{"formula": "FeMoO4Cl", "sg": "P4/nmm", "xc": "vdW-DF-C09", "magnetic moment per atom [μB/atom]": 0.00}
{"formula": "RhSn4", "sg": "P3_121", "case": "P = 2 GPa", "xc": "r2SCAN", "volumetric change [%]": -2.316}
{"formula": "Hg3Mg5S7Se", "sg": "P3m1", "case": "(0001) biaxial strain, ε = -1%", "xc": "r2SCAN", "V/N [Å^3/atom]": 24.1}
{"formula": "Ba2Pd2Ag", "sg": "C2/c", "case": "lattice fixed to that of Sr2Pd2Ag", "xc": "r2SCAN", "θD^el [K]": 185.1}
{"formula": "MgCd2ZnTe4", "sg": "R3m", "case": "(0001) biaxial strain, ε = -0.75%", "xc": "vdW-DF-cx", "calculated band gap [eV]": 0.95}
{"formula": "GaAl2Sb3", "sg": "P6_3mc", "xc": "PBEsol", "ΔEf [eV atom⁻¹]": -0.12}
{"formula": "LaTaN2O", "sg": "Fmmm", "case": "(001) biaxial strain, ε = +0.75%", "xc": "PBEsol", "hole conductivity effective mass (directional harmonic mean) [m_e]": 0.297, "energy difference ΔE with respect to the unstrained lattice [meV atom⁻¹]": 1.783, "average in-plane stress (tensile positive) [GPa]": 3.117}
{"formula": "CuAl3P2S2", "sg": "P-4m2", "xc": "PBEsol+U+SOC", "θD^el [K]": 455.4}
{"formula": "C2HgN2", "sg": "I-42d", "xc": "r2SCAN+D3(BJ)", "electron effective mass [m_e]": 1.29}
{"formula": "BaSeP2O8", "sg": "C2/m", "case": "(001) biaxial strain, ε = -1.5%", "xc": "DD-r2SCANH", "calculated band gap [eV]": 5.38}
{"formula": "CoPt7", "sg": "Fm-3m", "xc": "r2SCAN", "near-EF spin polarization [%]": -15.12, "polycrystalline shear modulus in the Voigt-Reuss-Hill approximation [GPa]": 78.64, "Hill Young's modulus EH [GPa]": 214.1, "C11 [GPa]": 332.5, "C12 [GPa]": 219.2, "C44 [GPa]": 97.96}
{"formula": "YAgAl", "sg": "Imm2", "xc": "PET-OMat-S (machine-learned potential)", "V/N [Å^3/atom]": 21.8}
{"formula": "Hf2SnSSe5", "sg": "P3m1", "xc": "PET-OMAD-S+D3(BJ) (machine-learned potential)", "compression modulus [GPa]": 44}
{"formula": "PtPd2Au", "sg": "P4/mmm", "case": "(001) biaxial strain, ε = +3%", "xc": "r2SCAN", "V/N [Å^3/atom]": 15.8}
{"formula": "Bi2S2Se", "sg": "R3m", "xc": "rev-vdW-DF2", "hole conductivity effective mass (directional harmonic mean) [m_e]": 0.332, "polycrystalline shear modulus in the Voigt-Reuss-Hill approximation [GPa]": 22.34, "Hill Young's modulus EH [GPa]": 55.47, "C11 [GPa]": 89.30, "C12 [GPa]": 25.22}
{"formula": "PdCuSn4", "sg": "P4/mmm", "xc": "PET-OMAD-S (machine-learned potential)", "C44 [GPa]": 11.71, "VRH Poisson's ratio": 0.405, "longitudinal sound velocity vl (polycrystalline) [km s⁻¹]": 3.514, "transverse elastic wave velocity in the polycrystal [km s⁻¹]": 1.406, "θD^el [K]": 169.2}
{"formula": "NbRuIr2", "sg": "P4/mmm", "xc": "PBEsol", "V/N [Å^3/atom]": 14.5}
{"formula": "Co4Ga3Ge", "sg": "P4/mmm", "case": "at 10 GPa", "xc": "PBEsol", "unit-cell parameter a [Å]": 2.798, "unit-cell parameter c [Å]": 11.29, "volumetric mass density [g/cm3]": 9.721, "avg. NN distance rNN [Å]": 2.418, "average Ga-site bond length (first coordination sphere) [Å]": 2.561}
{"formula": "Fe3CoMnNi", "sg": "P4mm", "case": "(001) biaxial strain, ε = +1.6%", "xc": "PBEsol+DMFT", "largest long-lived d-shell local moment in the paramagnetic state [μ_B]": 2.324, "largest instantaneous d-shell moment m_inst [μ_B]": 2.627}
{"formula": "ScCrO4", "sg": "I4_1/amd", "case": "antiferromagnetic order between adjacent (001) planes", "xc": "PBEsol", "V/N [Å^3/atom]": 11.5}
{"formula": "DyAgCu4", "sg": "F-43m", "case": "+2% biaxial strain in the (111) plane, other dimensions held", "xc": "HSE06", "calculated band gap [eV]": 0.00}
{"formula": "C26H17I2NO4", "sg": "P-1", "xc": "rVV10", "remark": "without LO-TO splitting", "highest optical phonon frequency at Γ [1/cm]": 3183}
{"formula": "BaRh3Sn2", "sg": "P6/mmm", "case": "(11-20) biaxial strain, ε = -3%", "xc": "HSE06", "calculated band gap [eV]": 0.00}
{"formula": "V2Co3Ni3", "sg": "Pmmm", "xc": "GAM", "remark": "doubtful: it includes the strain energy of another functional's geometry", "ΔEf [eV atom⁻¹]": -0.04}
{"formula": "Zr3RuZn2", "sg": "I4/mmm", "case": "I4/mmm chemical order, 67% hetero-pairs", "xc": "r2SCAN+SOC", "remark": "doubtful: it includes the strain energy of another functional's geometry", "ΔEf [eV atom⁻¹]": -0.39}
{"formula": "Ag2AuGaF6", "sg": "C2/m", "xc": "PBEsol", "V/N [Å^3/atom]": 14.0}
{"formula": "TiAu2", "sg": "P6/mmm", "xc": "PBEsol", "V/N [Å^3/atom]": 16.8, "measured": "TiAu2 (I4/mmm): volume 16.74 Å³/atom (diffraction)"}
{"formula": "BaAgCuAs2", "sg": "P4/nmm", "xc": "r2SCAN", "electronic density of states near the Fermi level (within about 0.2 eV) [states/eV per atom]": 0.430}
{"formula": "kesterite CZGSe", "xc": "SG4", "V/N [Å^3/atom]": 21.4, "measured": "Cu2ZnGeSe4 (I-42m): volume 21.73 Å³/atom (diffraction)"}
{"formula": "C17H22B10", "sg": "P-1", "case": "P = 2 GPa", "xc": "r2SCAN+D3(BJ)-ATM", "V/N [Å^3/atom]": 8.1, "measured": "C17H22B10 (P-1) at ambient pressure: volume 9.63 Å³/atom (293 K, diffraction)"}
{"formula": "ScSeTe", "sg": "P-1", "xc": "r2SCAN", "remark": "doubtful", "⟨ε∞⟩": 12.76, "long-wavelength refractive index n∞ averaged over polarisation directions": 3.572}
{"formula": "FeB-type titanium monosilicide", "xc": "HSE06", "electronic density of states near the Fermi level (within about 0.2 eV) [states/eV per atom]": 0.206}